1. K2Sb2SSe3 in P1, at a pressure of 8 GPa: HSE a 5.847 angstrom, b-axis lattice constant 6.037 angstrom, c-axis lattice parameter 6.996 angstrom, mass density 5.137 g/cm^3, ⟨d_NN⟩ 2.625 angstrom, shortest bond length from Sb to its first coordination sphere 2.397 angstrom
2. Cd5Hg2Te7 in R3m, +3% equibiaxial strain in (0001): r²SCAN a 4.784 angstrom, c-axis lattice parameter 77.63 angstrom, mass density 6.011 g/cm^3, ⟨d_NN⟩ 2.852 angstrom, shortest bond length from Cd to its first coordination sphere 2.845 angstrom, longest Cd–X distance (X = first-shell neighbor) 2.889 angstrom
3. V2NiB2 in Pnnm: GGA-PBE a 6.857 angstrom, b-axis lattice constant 8.896 angstrom, c-axis lattice parameter 3.105 angstrom
4. ZrCuAl in Imma: GGA-PBEsol a 5.078 angstrom, b-axis lattice constant 5.223 angstrom, c-axis lattice parameter 7.189 angstrom, mass density 6.332 g/cm^3, ⟨d_NN⟩ 2.695 angstrom
5. cubic perovskite SrNbO3: r²SCAN a 4.038 angstrom, mass density 5.764 g/cm^3, ⟨d_NN⟩ 2.186 angstrom [lab value: a = 4.02 Å (cubic perovskite)]
6. CoNi3GeSi3 in R3, +3% equibiaxial strain in (0001): r²SCAN a 6.528 angstrom, c-axis lattice parameter 7.560 angstrom, mass density 6.997 g/cm^3, ⟨d_NN⟩ 2.351 angstrom, shortest bond length from Ni to its first coordination sphere 2.359 angstrom, longest Ni–X distance (X = first-shell neighbor) 2.871 angstrom
7. Pt3Ni in P4/mmm: GGA-PBEsol a 2.728 angstrom, c-axis lattice parameter 7.502 angstrom, mass density 19.15 g/cm^3, ⟨d_NN⟩ 2.622 angstrom
8. Ir2Co2PtAl5 in C2/m: GGA-PBEsol a 13.26 angstrom, b-axis lattice constant 4.041 angstrom, c-axis lattice parameter 5.146 angstrom, mass density 10.71 g/cm^3, ⟨d_NN⟩ 2.518 angstrom, interaxial angle β in the conventional cell 110.6 degrees